r2SCAN predicts that Li3GdS3 (P-31m) has a net magnetic moment of 0.0 μB per atom. r2SCAN gives Hf3PtN (Cmcm) a formation energy of -1.4 eV per atom. r2SCAN gives Ti2NbO5 (C2/m) a shear modulus of 87 GPa and a Young's modulus of 227 GPa. r2SCAN gives the (103) surface of Ag2ZnSnS4 (I-4) a surface energy of 0.5 J/m². r2SCAN predicts that β-C2S (P2_1/c) has a formation energy of -3.3 eV per atom. Experimentally, Ca2SiO4 (P21/c) has a formation enthalpy of -2319.6 kJ/mol (larnite, 298 K). r2SCAN gives Zr4BN3 (C2/m) a formation energy of -1.6 eV per atom. r2SCAN predicts that a neutral O vacancy in Sc2Zr8O19 (P-4m2) (remark: unsure) has a change of the net moment by a vacancy of 0.00 μB. r2SCAN+rVV10 predicts that MgSiAsP (I2_12_12_1) has an elongation of the equilibrium shape of 1, a flatness of the equilibrium shape of 1.06, a share of the equilibrium shape on its main form of face of 34 %, a mean surface energy of the equilibrium shape of 0.96 J/m², a formation energy of a 5 nm particle of -0.287 eV per atom and a sphericity of the equilibrium shape of 0.922. r2SCAN+rVV10 gives a (102)-oriented Ba2SnSb3 surface (Pm) a surface energy of 0.5 J/m². r2SCAN gives Hf3C2Sb (P6_3/mmc) a surface energy of the lowest termination of the easiest face at the C-rich limit of 0.13 J/m² and a work function of the lowest termination of the easiest face at the C-rich limit of 4.81 eV. r2SCAN gives YIr2B2 (Fddd) a volume of 15 Å³ per atom. When it is measured, the volume is 14.40 Å³/atom (diffraction). HSE06 gives Pb2Ti3O8 (C2/m) a theoretical band gap of 2.9 eV.